DFT results

compound  space group  case  functional  result  measured
chalcopyrite CuAlS2  -  -3% (110) biaxial strain  HSE06 hybrid DFT  theoretical direct band gap 2.911 eV; strain energy Es 16.24 meV/atom; avg. in-plane stress (+ = tension) -4.689 GPa  unstrained CuAlS2 (I-42d): band gap 3.5 eV (optical absorption and thermoreflectance)
Ag2B2SeTe3  C2  +3% biaxial strain in the (001) plane  MS2  theoretical direct band gap 1.251 eV  -